At the GW (G₀W₀@r2SCAN) level, YScO3 [Imma] shows a theoretical lowest direct bandgap of 5.622 eV.
At the hybrid DFT (HSE06) level, the manganese nitride Mn6N [No. 162] (remark: without LO-TO splitting) shows a highest optical phonon frequency at Γ of 661 cm-1.
At the HSEsol+SOC level, La2Pd2GeAs [P-6m2] (at 1 GPa) shows an average DOS within approximately ±0.2 eV of the Fermi level of 0.465 states/eV per atom.
According to r2SCAN+rVV10, Ba2SbAsO6 [No. 225] has a V/N of 13.9 Å³ per atom.
At the vdW-DF-cx level, intermetallic Nb5Cu [No. 65] shows an average DOS within approximately ±0.2 eV of the Fermi level of 1.062 states/eV per atom.
According to r2SCAN+SOC, intermetallic ZrRhPdAg [No. 47] has a formation energy from the elements of -0.59 eV/atom.
Experiment gives ScB2 (P6/mmm) a formation enthalpy of -307 kJ/mol, or -1.06 eV/atom (298 K, solute-solvent drop calorimetry). At the DFT (r2SCAN) level, AlB2-type ScB2 [No. 191] shows a formation energy from the elements of -0.92 eV/atom.
According to hybrid DFT (HSE06), intermetallic YMo5 [No. 123] has an average DOS within approximately ±0.2 eV of the Fermi level of 0.615 states/eV per atom.
According to DFT (r2SCAN), Pb5SnS5Se [P3m1] (+2.4% biaxial strain in the (0001) plane) has a lattice parameter along the a axis of 4.330 Å, a c of 20.22 Å, a ρ of 7.051 g/cm³, a mean nearest-neighbour distance of 3.000 Å, a shortest Se–neighbor distance in the first coordination shell of 3.033 Å and a first-shell Se bond distance (max.) of 3.086 Å.
According to LDA+U, NiTeO [No. 129] (remark: doubtful: a missing or small moment may come from starting with too little spin, or none) has an average DOS within approximately ±0.4 eV of the Fermi level of 0.656 states/eV per atom.
At the PET-OMAD-S (machine-learned potential) level, intermetallic Zr3Sc2Zn [No. 123] shows a V/N of 21.0 Å³ per atom.
According to PET-OMAD-S (machine-learned potential), intermetallic HfZrRu2Sn2 [No. 115] has a formation energy from the elements of -0.34 eV/atom.
According to r2SCAN+SOC, Ta2V2CN [No. 164] has a formation energy from the elements of -0.82 eV/atom.
According to DFT (PBEsol), the barium scandium fluoride BaScF5 [No. 123] (lattice fixed to that of BaYF5) (remark: doubtful: two programs disagree under PBEsol) has a lowest optical-branch frequency at the BZ center (negative for an imaginary mode) of -139.2 cm-1.
At the MACE-MPA-0 (machine-learned potential) level, Al4NSb3 [No. 121] (+4.5% uniaxial strain parallel to [110]) shows a V/N of 23.7 Å³ per atom.
At the DFT (PBEsol) level, intermetallic ScCoAl5 [No. 123] shows an electron-phonon resistivity at 300 K of 10.9 micro-ohm cm.